DFT results

Crystal; Symmetry; Case; Theory; Remark; Result; experiment
Al₃Nb₂Hf₄C₃; #15; Cᵢ⁰ center, 24-atom cell, from the pure elements; LAK; doubtful: it includes the strain energy of another functional's geometry; ΔE_f 1.4 eV; -
Rb; I4/mmm; (001) surface, 16.0 Å film; MS1; doubtful: it includes the strain energy of another functional's geometry; E_surf 0.1 J m-2; -
ZnRhSb; #216; Vac_Zn⁰ center, 24-atom cell; HSE06; -; density of electronic states g(E) within roughly 0.4 eV on either side of the Fermi level 0.438 states/eV per atom; -
AuSrP(100) surface; #109; 10.7 Å film; MACE-MPA-0 (machine-learned potential); -; E_surf 0.8 J m-2; -
BiHg₂Ba₂K₂Sb; #115; -; SevenNet-l3i5 (machine-learned potential); -; cell volume per atom 39 Å³/atom; -
Pd₂CoFe(100) surface; #139; 5.6 Å film; LDA; -; net magnetic moment μ 1.4 μB per atom; -
Sr3Ag2; R-3; Ba substituting for Sr (14-fold site), 11.1% Ba; r2SCAN; -; "lattice parameter a 10.01 Å; unit-cell parameter c 18.72 Å; doped-site bond distance d_avg, averaged over the 14 nearest neighbours 3.754 Å; lattice volume change on a per-atom basis 0.918 %"; -
CuAg₃Pd₄; #12; Cd_Pd center, 1 in 16; r2SCAN; -; ΔE_sub -0.6 eV; -
PbSnSTe; P-1; -; LC-ωPBE; doubtful: the k-mesh, or the interpolation on it, may be too coarse; "calculated largest energy gap near the Fermi level 2.570 eV; calculated energy gap between occupied and unoccupied states 2.570 eV"; -
Z-phase TaCrN; P4/nmm; (100) surface, 7.5 Å film; r2SCAN; doubtful: it includes the strain energy of another functional's geometry; E_surf 3.6 J m-2; -
SrTa2V2O11; Cm; Zr substituting for Ta (site 2 of 2), 1 in 4; r2SCAN; -; "total spin magnetic moment of the cell 1 μB; maximum spin magnetic moment on a single atom 0.205 μB"; -
WO₃; #9; -; r2SCAN; -; cell volume per atom 14 Å³/atom; WO3 (P21/c): volume 13.22 Å³/atom (diffraction)
Ni₅Si₃; #193; Vac_Si⁰ center, 32-atom cell, Ni-rich; HSE06; doubtful: it includes the strain energy of another functional's geometry; ΔE_f 0.8 eV; -
Ga₃In₂P₄As(100) surface; #44; 8.0 Å film; HISS; -; IP 5.8 eV; -
AgBaSF; #129; Se_S center, 1 in 8; r2SCAN+D4; -; "calculated largest energy gap near the Fermi level 1.909 eV; calculated energy gap between occupied and unoccupied states 1.909 eV"; -
perovskite TiYO₃; -; -; PBEsol; -; "density of electronic states g(E) within roughly 0.4 eV on either side of the Fermi level 0.392 states/eV per atom; spin polarization near the Fermi level 63.14 %; maximum spin magnetic moment on a single atom 0.659 μB"; ordered moment 0.753 μB (for Ti, the component along the 7.6 Å axis, at 2 K, by neutron diffraction, on a powder)
PdZn5; Amm2; (010) surface, 7.0 Å film; MACE-MPA-0 (machine-learned potential); -; E_surf 0.9 J m-2; -
CaPdIn5; P4/mmm; neutral In-on-Ca antisite, 28-atom cell, from the pure elements; PBEsol; -; ΔE_f 2.3 eV; -
BaPtZnIn; R3m; (11-20) surface, 4.5 Å film; PBEsol; -; E_surf 0.8 J m-2; -
Cu₄Ti; #87; -; PBEsol; -; formation energy from the elements -0.1 eV per atom; Cu4Ti (Pnma): formation enthalpy -27.65 kJ/mol (calorimetry)
Nb₂Sr₃O₇; #139; Ta_Nb center, 1 in 4; optB88-vdW; -; density of electronic states g(E) within roughly 0.4 eV on either side of the Fermi level 0.234 states/eV per atom; -
Ti2VSn; -; (110) film, about 12 Å thick (on the ordered crystal's own axes), with Pb for the outermost Sn; r2SCAN; -; "spin polarization near the Fermi level -38.87 %; maximum spin magnetic moment on a single atom 2.268 μB"; -
Zr4NbC5; I4/mmm; -; r2SCAN+rVV10; -; formation energy from the elements -1.0 eV per atom; -
CdGeP₂ chalcopyrite; -; Au_Ge center, 1 in 10; r2SCAN; -; ΔE_sub 2.2 eV; -